Computed values

When AlCo4B (I422) is calculated with PBEsol, the density of states within about 0.4 eV of the Fermi energy is 1.154 states/eV per atom, the spin polarisation in the vicinity of the Fermi level is -51.29 %, the largest local magnetic moment (spin contribution) is 1.009 Bohr magnetons and the energy of mixing ΔE_mix (reference states: Co2B and Co2Al, both in space group I4/mcm) is 122.5 meV atom⁻¹.

We ran r²SCAN on MgCd3Hg4Se8 (C2) (remark: doubtful: it includes the strain energy of another functional's geometry) and found that its formation energy is -0.54 eV atom⁻¹.

We ran r²SCAN on the (100) surface of Mn2Fe5 (P-1) (8.7 Å film) and found that its surface formation energy is 2.36 J/m^2.

We ran r²SCAN on Cl substituting for Si in FeSi-type RuSi (P213) (1 in 16) and found that its theoretical largest eigenvalue gap in the neighborhood of the Fermi level is 0.205 eV and its theoretical energy separation between the highest filled and lowest empty states is 0.000 eV. Experiment gives undoped RuSi (P213) a band gap of 0.26 eV (electrical transport).

We ran PET-MAD-S 1.6 (machine-learned potential) on InHg2RbTe4 (I222) and found that its average volume per atom is 39.7 Å³ per atom.

We ran r²SCAN on substitutional titanium on the silicon site in yttrium disilicide (YSi2) (P6/mmm) (substitution level 1/24) and found that its density of states within about 0.4 eV of the Fermi energy is 0.493 states/eV per atom.

We ran TM on a (010) slab of PdMo2Hf3 (Cmmm) (film thickness 13.7 Å) and found that its work function is 4.56 eV.

We ran r²SCAN on substitutional niobium on the scandium site in Sn2Cu5Sc (P4/mmm) (substitution level 1/4) and found that its density of states within about 0.4 eV of the Fermi energy is 0.291 states/eV per atom.

When a (100) slab of PtTe5 (Cmmm) (film thickness 4.1 Å) is calculated with r2SCAN+SOC (remark: doubtful), the density of states within about 0.2 eV of the Fermi energy is 0.641 states/eV per atom.

We ran HSE06@PBE on a neutral vacancy on the sulfur sublattice (site 4 of 4) in ZnHgCdS3 (P1) (supercell of 24 atoms) and found that its theoretical largest eigenvalue gap in the neighborhood of the Fermi level is 1.499 eV and its theoretical energy separation between the highest filled and lowest empty states is 1.499 eV.

We ran vdW-DF-cx on a (111) slab of Ir3Mn (Pm-3m) (film thickness 6.5 Å) and found that its density of states within about 0.2 eV of the Fermi energy is 1.365 states/eV per atom, its spin polarisation in the vicinity of the Fermi level is 13.60 % and its largest local magnetic moment (spin contribution) is 3.564 Bohr magnetons.

We ran rev-vdW-DF2 on AgYSSe (R-3m) and found that its theoretical Eg (direct) is 1.524 eV.

We ran r²SCAN on the (010) surface of Ag6ZnGa5 (C2/m) (8.7 Å film) and found that its density of states within about 0.2 eV of the Fermi energy is 0.309 states/eV per atom.

We ran r2SCAN+SOC on substitutional tantalum on the hafnium site in Al4ZnNi2Hf (I4/mmm) (substitution level 1/4) and found that its density of states within about 0.4 eV of the Fermi energy is 0.347 states/eV per atom.

We ran PBEsol on a neutral vacancy on the molybdenum sublattice (site 2 of 4) in AgMo7 (C2/m) (supercell of 32 atoms) and found that its density of states within about 0.4 eV of the Fermi energy is 0.763 states/eV per atom.

We ran r²SCAN on a (110) slab of AlNiSc2 (approximately 9 Å thick, with In on the outermost Al sites) and found that its work function is 3.87 eV.

When a neutral vacancy on the oxygen sublattice (next to 1 Al, 2 Ga and 1 Mg) in ordered MgGa1.5Al0.5O4 (C2/m) (supercell size: 28 atoms, reference: pure elements) is calculated with r2SCAN+rVV10, the E_form is 5.67 eV.

When a neutral vacancy on the lanthanum sublattice (next to 3 Pt and 4 Zn) in ZnPt3La4 (Pmm2) (supercell of 32 atoms) is calculated with r2SCAN+SOC, the density of states within about 0.4 eV of the Fermi energy is 0.756 states/eV per atom.

We ran HISS on Zr substituting for Sr (14-fold site) in Sr5As3 (P63/mcm) (1 in 30) and found that its density of states within about 0.4 eV of the Fermi energy is 0.234 states/eV per atom.

When W2V2S5Te3 (Pm) is calculated with LDA, the average volume per atom is 19.4 Å³ per atom.

We ran HSEsol on a (001) slab of AlAg3 (C2/c) (film thickness 4.7 Å) and found that its theoretical E_gap is 0.00 eV.

We ran HSE06 on Y substituting for Sr (12-fold site) in Sr3Zn2Sn2 (C2/m) (1 in 15) (remark: doubtful: it includes the strain energy of another functional's geometry) and found that its ΔE_sub is -0.02 eV.

We ran TASK on ordered Hf0.5Zr0.5NbN2 (C2/m) and found that its density of states within about 0.4 eV of the Fermi energy is 0.236 states/eV per atom.

We ran HSE06 on MgCd2ZnO4 (P3m1) and found that its theoretical largest eigenvalue gap in the neighborhood of the Fermi level is 1.117 eV and its theoretical energy separation between the highest filled and lowest empty states is 1.117 eV.